Simulation summary

We ran r2SCAN+rVV10 on tetragonal BiGaGe2 (I-42d) and found that its atomic volume is 27 Å^3/atom.

When Ir2MnGa (Fm-3m) is calculated with the RPA on formation and cohesion (on r2SCAN's orbitals), the RPA cohesive energy is 5.38 eV/atom.

We ran DFT (r2SCAN) on rhombohedral BiKTe2 (R-3m) and found that its net magnetization is 0.0 μ_B/atom.

We ran r2SCANh on trigonal Ba7O48RbTa16 (P-31m) and found that its D_calc is 6.93 g/cm³ and its ΔE vs. competing phases is 44 meV/atom.

We ran DFT (LDA) on hexagonal InN2Y3 (P6_3/mmc) and found that its ⟨γ⟩_Wulff is 1.38 J/m^2, its Wulff area ratio A_{hkl}/A_total for the dominant form is 38 %, its ECS flatness is 1, its elongation ratio of the Wulff shape is 1.23, its equilibrium morphology sphericity is 0.93 and its E_f of a 5 nm nanoparticle is -1.353 eV/atom.

We ran r2SCAN+rVV10 on orthorhombic Ca3PbTe4 (Cmmm) and found that its atomic volume is 33 Å^3/atom.

We ran r2SCAN+rVV10 on a (20-1) slab of monoclinic BiSe4Te (P2/m) and found that its electron work function is 4.9 eV.

When brownmillerite-type In2O5Sr2 is calculated with r2SCAN (on a learned potential's structures, which DFT didn't relax again where its forces were small, with any size correction from that potential's own relaxations), the diffusion barrier of interstitial copper along the most favourable path is 0.308 eV.

When monoclinic Mg2S3Zn (Cc) is calculated with derived from HSE06, and from the study of self-trapping (r2SCAN, with the carrier's self-interaction removed), with any spin-orbit correction, the theoretical Eg (incl. any SOC shift) − STH level depth is 2.94 eV.

We ran r2SCAN+rVV10 on cubic BiLi2Tl (Fm-3m) (remark: without spin-orbit coupling) and found that its theoretical band-gap energy is 0.1 eV.

We ran DFT (r2SCAN) on tetragonal AsKMn (P4/nmm) and found that its max. atomic moment is 4.09 μ_B, its saturation magnetic polarisation Js is 0.00 T and its energetic preference for ferromagnetism over the lowest-lying alternative ordering is -368 meV per magnetic atom. When AsKMn (P4/nmm) is measured, the ordered moment is 4.03 μB (powder, for Mn, 14 K, neutron diffraction).

When tetragonal As8Ba8F8MgZn7 (I-4m2) is calculated with r2SCANh, the net magnetization is 0.0 μ_B/atom.

We ran DFT (r2SCAN) on hexagonal Be2Li3Pd3 (P-62m) and found that its atomic volume is 12 Å^3/atom.

We ran DFT (r2SCAN) on covellite CuS (P6_3/mmc) (spin-paired calculation) and found that its formation enthalpy is -0.3 eV/atom. Measurements on CuS (P63/mmc) find a formation enthalpy of -53.1 kJ/mol (298 K).

When Fe4CoAl (P4/mmm) is calculated with DFT (r2SCAN), the theoretical band-gap energy is 0.0 eV.

When a (101) slab of tetragonal NaNdO2 (I4_1/amd) is calculated with DFT (r2SCAN), the surface energy σ is 0.8 J/m^2.

We ran r2SCAN+rVV10 on the (100) surface of S8O (Pca21) and found that its surface energy σ is 0.2 J/m^2.

When tetragonal ordered Mg0.5Zn0.5S (P-4m2) is calculated with r2SCAN+rVV10, the net magnetization is 0.0 μ_B/atom.

When orthorhombic IrLu2 (Pnma) is calculated with r2SCAN+rVV10, the shear modulus is 17 GPa and the tensile modulus is 48 GPa.

We ran RPBE on the (110) surface of ZnTe (F-43m) and found that its H adsorption energy (RPBE) is 1.57 eV.

We ran HSEsol on In8As7PS32 (I-4) and found that its theoretical band-gap energy is 3.0 eV.

We ran HSEsol on monoclinic CdMg15S8Te8 (C2) and found that its theoretical SOC-corrected band gap is 3.05 eV, its D_calc is 3.34 g/cm³ and its ΔE vs. competing phases is 67 meV/atom.

We ran DFT (r2SCAN) on monoclinic Ir3NiO6 (P2/m) and found that its max. atomic moment is 1.57 μ_B, its saturation magnetic polarisation Js is 0.17 T, its absolute DOS spin polarization at EF is 50 % and its energetic preference for ferromagnetism over the lowest-lying alternative ordering is 12 meV per magnetic atom.

We ran G0W0 with the Wannier-Mott model (from r2SCAN) on monoclinic B4C (Cm) (remark: estimated for the indirect exciton, with the direct one at 4.27 eV, and with the binding by the Wannier-Mott model) and found that its theoretical optical gap E_opt from G_0W_0 plus the Bethe-Salpeter equation is 3.92 eV. In experiments on B4C (R-3m), the band gap is 2.09 eV (boron carbide, exact stoichiometry not stated; later revised value).